Compound & Symmetry & System & Theory & Volume [Å³/atom] & expt. \\
\hline
WMo2S4Te2 & Cm & -1% uniaxial strain along [010] & rVV10 & 21.1 & - \\
cubic Ca$_{4}$Cu & Pm$\bar{3}$m & - & MS2 & 37.1 & - \\
half-Heusler ZrPdGe & F$\bar{4}$3m & - & PET-OMat-S (machine-learned potential) & 19.6 & - \\
tetragonal EuLa$_{2}$Ga$_{3}$ & P4/mmm & - & PET-OMat-S (machine-learned potential) & 26.7 & - \\
zinc blende SiGe & - & under 1.5 GPa pressure & GGA-PBEsol & 20.9 & - \\
cubic CsVF$_{3}$ & - & - & GGA-PBEsol & 15.2 & - \\
orthorhombic RuNO$_{2}$F$_{6}$ & Cmmm & - & DFT-LDA & 11.7 & - \\
rhombohedral Cd$_{3}$Sn$_{2}$S$_{3}$Se$_{2}$ & R3m & under 2 GPa pressure & PET-OMAD-S (machine-learned potential) & 21.6 & - \\
ε-iron monosilicide & - & - & GGA-PBEsol & 10.7 & - \\
tetragonal Sc$_{3}$CoIn$_{2}$ & P4/mmm & - & HSE & 20.5 & - \\
SrPd3Au2 & Cmmm & - & r²SCAN & 19.7 & - \\
OsO4 & I-42m & at 8 GPa & rVV10 & 12.4 & OsO4 (C2) at ambient pressure: volume 16.43 Å³/atom (diffraction) \\
tetragonal CaCo$_{2}$SiPb & I4mm & - & HSE & 17.7 & - \\
rhombohedral LaLiSTe & R$\bar{3}$m & +1.5% (10$\bar{1}$0) biaxial strain & SevenNet-0 (machine-learned potential) & 28.1 & - \\
TiTa2Mo & F-43m & - & rSCAN & 16.9 & - \\
Y2Co2RhGe & C2/m & - & GGA-PBEsol & 15.9 & - \\